Ba2BiNbO6 (space group R-3)
functional: HSE06
calculated E_gap: 3.11 eV
experiment: Ba2BiNbO6 (double perovskite, R-3): band gap = 2.8 eV (film, 300 K, UV-vis-NIR absorption)

tetragonal Mg₅In intermetallic (space group P4/mmm, no. 123)
functional: r2SCAN
V/N: 22.4 A^3/atom